DFT results

| Crystal | Symmetry | Case | measured | Functional | Remark | Result |
|---|---|---|---|---|---|---|
| tetragonal Ni | I4/mmm | - | - | LDA | doubtful | density of states within about 0.4 eV of the Fermi level 2.189 states/eV per atom |
| laffittite (HgAgAsS3) | - | (001) plane strained biaxially by -3% | unstrained HgAgAsS3 (Cc): band gap 1.9 eV (powder) | LAK | - | calculated smallest direct gap 1.809 eV |
| hexagonal TiSe | P6_3/mmc | - | - | vdW-DF-C09 | without LO-TO splitting | highest zone-center phonon 270 cm-1 |
| NaTlCr4O8 | Pmmn | - | - | PBE+U | - | lattice constant a 5.985 Å; lattice constant b 11.27 Å; lattice constant c 5.183 Å |
| Ta4MoC5 | R-3m | - | - | PET-OMat-S (machine-learned potential) | - | formation energy -0.48 eV/atom |
| tetragonal AgZr2 | I4/mmm | [100] axis strained uniaxially by -1% | unstrained AgZr2 (I4/mmm): volume 21.08 Å³/atom (diffraction) | MEAM (force field) | - | volume 21.2 Å³/atom |
| Hf2Cr3Ir | P63/mmc | - | - | PBE | - | largest spin moment on one atom 0.000 μB |
| trigonal Au3RbSe2 | P-3m1 | - | - | r²SCAN | - | lowest optical phonon at the zone centre (negative if imaginary) 35.00 cm⁻¹ |
| cubic ordered Ba0.5Ca0.5TiO3 | Fm-3m | at the lattice parameters of BaSrTi2O6 | - | PBE | - | calculated smallest direct gap 1.860 eV |
| fluorite-type SrCl2 | Fm-3m | - | shear modulus 14.69 GPa (fluorite, 300 K, Hill average from single-crystal constants, resonance), C11 68 GPa (fluorite, single crystal, 300 K, ultrasonic), C12 16.4 GPa (195 K, ultrasonic pulse echo), C44 9.72 GPa | PBEsol | - | shear modulus (Hill average) 14.86 GPa; Young's modulus (Hill average) 39.46 GPa; elastic constant C11 72.73 GPa; elastic constant C12 20.82 GPa; elastic constant C44 10.05 GPa |
| rhombohedral LuLaO3 | R-3c | at a pressure of 12 GPa | - | PBEsol | - | volume 13.5 Å³/atom |
| InAlSb2 | R3m | - | - | PET-OMat-S (machine-learned potential) | without LO-TO splitting | highest zone-center phonon 296 cm-1 |